According to r2SCAN+rVV10, ordered Mg$_{0.5}$Hg$_{0.25}$Zn$_{0.25}$Po [I$\bar{4}$] has a volume per atom of 35.4 Å³ per atom.

At the r2SCAN+rVV10 level, InAgS$_{2}$ [P3m1] shows a volume per atom of 21.3 Å³ per atom. Measurements on InAgS2 (R-3m) find a volume of 19.76 Å³/atom (diffraction).

According to DFT (PBE), YCoIrGa2 [P4/nmm] has a volume per atom of 17.3 Å³ per atom.

According to hybrid DFT (HSE06), HgAg$_{2}$I$_{4}$ [P$\bar{4}$2m] has a theoretical E$_{g}$ of 2.03 eV. Measurements on HgAg2I4 (I-4) find a band gap of 2.45 eV (nanostructure, diffuse reflectance).

According to r2SCAN+rVV10, ZrCsBr$_{3}$ [P$\bar{6}$m2] has a net spin moment of 0.00 μ_B/atom.

According to hybrid DFT (HSE06), Cs$_{3}$N$_{5}$O$_{4}$ [Imm2] has a calculated density of 2.80 g/cm3.

At the r2SCAN+U level, Pd$_{9}$Mn$_{4}$O$_{26}$ [C2/m] shows a net spin moment of 0.00 μ_B/atom.

At the DFT (r2SCAN) level, beta-cryolite (AlNa$_{3}$F$_{6}$) [Immm] shows a volume per atom of 12.3 Å³ per atom. As measured, AlNa3F6 (P21/c) has a volume of 11.72 Å³/atom (diffraction).

At the DFT (r2SCAN) level, Pb$_{2}$Zr$_{5}$YSe [Amm2] shows a volume per atom of 23.1 Å³ per atom.

According to DFT (r2SCAN), Zr$_{5}$Mg [R3m] has a net spin moment of 0.00 μ_B/atom.

According to r2SCAN+D4, 2H-MoSe2 [P63/mmc] has a ΔH$_{f}$ of -0.75 eV atom⁻¹. When it is measured, the formation enthalpy is -234.2 kJ/mol (powder, 298.15 K, fluorine-combustion calorimetry).

At the DFT (r2SCAN) level, Cr$_{3}$KS$_{5}$ [C2/m] shows a ΔH$_{f}$ of -1.16 eV atom⁻¹.

At the HSEsol level, AuCsBrCl$_{2}$ [I4/mmm] shows a theoretical minimum direct band gap of 1.72 eV, a calculated density of 5.04 g/cm3 and an energy above the convex hull of competing phases of 12 meV atom⁻¹.

At the r2SCANh level, OsRbCl$_{6}$ [R$\bar{3}$] shows a theoretical E$_{g}$ of 2.17 eV.

According to DFT (r2SCAN), Fe$_{4}$NaAs$_{2}$ [P4$_{2}$/mnm] has a max. atomic moment of 2.80 μB, a magnetization of 0.00 T, an absolute spin polarisation at the Fermi level of 0.0 % and a magnetic energy difference ΔE = E$_{other}$ − E$_{FM}$ (lowest-energy other order) of -52 meV per magnetic atom.

At the DFT (PBE) level, NiNb$_{4}$B$_{5}$ [Cmcm] shows a net spin moment of 0.00 μ_B/atom.

At the DFT (PBE) level, Zn$_{2}$PtMn [Fm$\bar{3}$m] shows a net spin moment of 0.92 μ_B/atom.

According to DFT (PBE), PtDyP [P$\bar{6}$m2] (remark: 4f moments left out) has a net spin moment of 0.00 μ_B/atom.

At the r2SCAN+U level, CrCsBr$_{3}$ [C2/c] shows a volume per atom of 33.3 Å³ per atom. Measurements on CrCsBr3 (P63mc) find a volume of 32.44 Å³/atom (diffraction).

According to GW (G0W0@HSE06), Ba$_{2}$Rb$_{2}$O$_{3}$ [C2/m] has a theoretical E$_{g}$ of 2.90 eV.

According to hybrid DFT (HSE06), Li4(SO4)S [Ima2] has a theoretical E$_{g}$ of 5.43 eV.

According to DFT (PBEsol), PuCm$_{2}$O$_{5}$ [R$\bar{3}$m] has a calculated density of 12.36 g/cm3 and a Fermi-level density of states of 0.56 per eV per atom.

According to DFT (r2SCAN), spinel Ti$_{2}$MgO$_{4}$ has a calculated density of 4.01 g/cm3, an energy above the convex hull of competing phases of 23 meV atom⁻¹, a cohesive energy E$_{c}$ of 6.30 eV atom⁻¹ and a Fermi-level density of states of 0.48 per eV per atom. When it is measured, the density is 4.05 g/cm³ (spinel, pycnometry).

According to hybrid DFT (HSE06), CaNaSb [Pnma] has a theoretical E$_{g}$ of 1.73 eV.